First-principles data

Compound	Symmetry	System	Functional	Remark	Result	expt.
Si2CO2	I-4m2	sheet, 2 layers	HSE06@PBE	-	theoretical lowest direct band-gap energy E_dir 4.057 eV	-
ordered PbS0.75Se0.25	Pmmm	I on the Se site (I_Se), substitution level 1/4	AM05	doubtful: it includes the strain energy of another functional's geometry	substitution energy E_sub 0.93 eV	-
rock-salt InN	Fm-3m	(110) surface, 4.9 Å film	revPBE+D3(BJ)	-	E_vac − EF 4.46 eV	-
Cd2ZnS3	Cmc2_1	neutral missing Cd atom (v_Cd) (site 2 of 2), 24-site supercell	PBE	-	average outward displacement of the defect's nearest neighbors -0.060 angstrom; maximum atomic displacement in the host lattice 0.132 angstrom	-
PbZnSSe	P3m1	-	PBEsol+D3(BJ)	doubtful: it includes the strain energy of another functional's geometry	formation energy from the elements -0.45 eV atom⁻¹	-
ordered Cd0.5Zn0.5S(11-20) surface	P3m1	film thickness 7.9 Å	PET-OMAD-S (machine-learned potential)	-	γ_surf 0.35 J/m²	-
Pt4TeSSe6	Pm	-	PBE+D3(BJ)	-	average volume per atom 20.0 Å3/atom	-
NiIn2	I4/mcm	(101) surface, 10.5 Å film	PBE	-	E_vac − EF 4.16 eV	-
CaSrO4	I422	(100) surface, 12.1 Å film	r2SCAN+D3(BJ)	-	electron affinity (EA) 1.04 eV	-
Ge9SnSi2	Cm	-	r2SCAN	-	mean Si–neighbor distance (4 nearest neighbors) 2.426 angstrom; mean Sn–neighbor distance (4 nearest neighbors) 2.585 angstrom	-
ordered Hg0.5Zn0.5S(11-20) surface	P3m1	film thickness 7.9 Å	PBEsol	-	electron affinity (EA) 4.38 eV	-
ordered Sn0.25Si0.75(100) surface	Pmn2_1	6.0 Å film with H-terminated surfaces	r2SCAN	-	electron affinity (EA) 3.30 eV	-
LiTi2S4	Fd-3m	-	rVV10	doubtful	DOS within ~0.4 eV of EF 0.496 states/eV per atom	-
ordered Ta0.5Nb0.5N	Pmm2	-	PET-OMAD-S (machine-learned potential)	-	K0 306 GPa	-
hcp Co	P63/mmc	-	PBEsol	-	ρ × λ (directional average) 5.993 10⁻¹⁶ Ω m²; (ρλ)_ab 7.007 10⁻¹⁶ Ω m²; ρλ product along [001] 4.648 10⁻¹⁶ Ω m²	Co (P63/mmc): product of resistivity and mean free path 12.2 10⁻¹⁶ Ω m² (film, by Fuchs' model, Fuchs-Sondheimer fit of resistivity against thickness)
cubic spinel germanium(IV) nitride	-	neutral missing Ge atom (v_Ge) (4-fold site), 28-site supercell	PBE0@PBE	-	theoretical E_LUMO − E_HOMO 1.782 eV	-
HfZr3C2N2	Cmmm	-	PBEsol	doubtful: it includes the strain energy of another functional's geometry	mixing energy relative to HfZr3N4 and HfZr3C4 in the Cmmm structure -43.30 meV/atom	-
TaWS4	P-6m2	-	SCAN	-	DOS within ~0.4 eV of EF 0.320 states/eV per atom	-
Al4P3As	Cm	-	r2SCAN	-	theoretical Eg 1.80 eV	-
iridium ditelluride	C2/m	Al on the Ir site (Al_Ir), biaxial ε∥ = +0.75% on (11-20), 12.5% Al	PBE+D3(BJ)	-	unit-cell edge length a 6.874 angstrom; unit-cell edge length b 3.957 angstrom; c 5.330 angstrom; ⟨d⟩ from the doped site to its 6 NNs 2.780 angstrom; relative change in volume per atom 1.124 %	-
In4AlGa3S2Se6	P3m1	-	PBE+D3(BJ)	-	hole eff. mass (directional harmonic avg.) 0.231 m0	-
AuMn	Pm-3m	neutral Mn-on-Au antisite, 32-atom cell	PBE+rVV10L	-	DOS within ~0.4 eV of EF 0.684 states/eV per atom; spin polarization P close to the Fermi level -10.79 %; M_tot per cell 3.886 μB; maximum site-projected spin moment 3.767 μB	-
VCoSb	F-43m	neutral Sb vacancy, 24-atom cell, from the pure elements	PBEsol	-	energy of formation 3.33 eV	-
ordered Al0.5Ga0.5Cl3	-	free-standing 2D crystal	PBE0@PBE	-	ionisation energy 9.31 eV	-